Within MACE-MPA-0 (machine-learned potential), intermetallic Ta6W5Ru in No. 71 is found to have a ΔHf of -0.18 eV per atom.

Rh4CuAl3 in Pmmm (at 1.5 GPa) was studied in SG4, where its cell volume per atom equals 12.9 Å3/atom.

Within PBEsol, Au3AgSn3 in Cm (on the lattice of Ni3AgSn3) is found to have a N(E) within ~0.2 eV of EF of 0.285 states/eV per atom.

Within mBEEF, Ni3B2 (nickel boride) in No. 127 (at 6 GPa) is found to have a cell volume per atom of 8.0 Å3/atom.

Within TASK, AsCl5 in No. 12 (remark: doubtful) is found to have an orientationally averaged effective hole mass (harmonic average) of 1.939 m0.

intermetallic Mg4Pt2PdAg in No. 166 was studied in r2SCAN, where its cell volume per atom equals 16.1 Å3/atom.

Within HSE12s, intermetallic ZrTaNb in No. 156 (ε_biax = -3.6% in the (0001) plane) is found to have a N(E) within ~0.2 eV of EF of 0.965 states/eV per atom and a Fermi velocity averaged over the Fermi surface of 4.256 10⁵ m/s.

Within PBEsol, NaCl-type HgS is found to have a cell volume per atom of 20.3 Å3/atom. Experimentally, HgS (F-43m) has a volume of 25.05 Å³/atom (diffraction).

Ag3P11 in Cm (-4.5% biaxial strain in the (001) plane, other dimensions held) was studied in SCAN, where its orientationally averaged effective hole mass (harmonic average) equals 0.316 m0.

Th4N2Bi2SO in No. 21 (ε_biax = +1% in the (100) plane) was studied in r2SCAN, where its computed Eg equals 0.49 eV.

Within PBEsol, BaSr4Y4 in I4/mmm is found to have a ΔHf of 0.24 eV per atom.

Ti5TaSb2 (titanium tantalum antimonide) in No. 115 (+1% axial strain in the [001] direction) was studied in MACE-MPA-0 (machine-learned potential), where its cell volume per atom equals 17.7 Å3/atom.

Within HSE06@PBE, Rb4SiO4 in No. 2 (-1% axial strain in the [100] direction) is found to have a computed Eg of 4.31 eV.

W3NbSSe7 in No. 8 was studied in r2SCAN+D3(BJ), where its ΔHf equals -0.74 eV per atom.

Within PBEsol, Co6Ga5Al in Cmmm is found to have a minimum optical phonon frequency ω_min at the Γ point (imaginary modes negative) of 116.6 1/cm.

HfMoN2 (hafnium molybdenum nitride) in No. 187 (at 8 GPa) was studied in r2SCAN, where its dilatation ΔV/V equals -2.590 %.

Al6ScBN8 in No. 156 was studied in PBEsol, where its ΔHf equals -1.30 eV per atom.

Sb2S3 in R-3c (at 1 GPa) was studied in r2SCAN, where its cell volume per atom equals 26.5 Å3/atom. Experiment gives Sb2S3 (Pnma) at ambient pressure a volume of 24.36 Å³/atom (diffraction).

intermetallic NbRu4Mo5 in No. 123 was studied in GAM, where its N(E) within ~0.2 eV of EF equals 1.423 states/eV per atom.

Ti6Al2O (titanium aluminum oxide) in No. 164 (at 6 GPa) was studied in PBEsol, where its reflectance R at λ = 589 nm equals 55.64 %, its index of refraction at 589 nm equals 3.246, its imaginary refractive index (589 nm) equals 3.352, its index of refraction at 193 nm equals 1.453 and its imaginary refractive index (193 nm) equals 1.938.

Within SevenNet-l3i5 (machine-learned potential), intermetallic Mg2Co2Ga3 in No. 12 (remark: without LO-TO splitting) is found to have a highest-frequency Γ mode without LO–TO splitting of 274 1/cm.

intermetallic NbRh in No. 65 was studied in r2SCAN, where its cell volume per atom equals 15.7 Å3/atom. Measurements on NbRh (P4/mmm) find a volume of 15.38 Å³/atom (diffraction).

Within EAM (force field), intermetallic Co4Pd5PtNi2 in No. 1 (P1 site ordering, fraction of unlike pairs = 35%) is found to have a cell volume per atom of 13.1 Å3/atom.

Within HSE06+D3, CS2 in No. 64 (ε_biax = -2.4% in the (001) plane) is found to have a photon energy at which the absorption coefficient reaches 10 μm⁻¹ of 4.337 eV, a reflectance R at λ = 589 nm of 11.49 %, an index of refraction at 589 nm of 2.026, an imaginary refractive index (589 nm) of 0.000, an index of refraction at 193 nm of 0.068 and an imaginary refractive index (193 nm) of 0.597.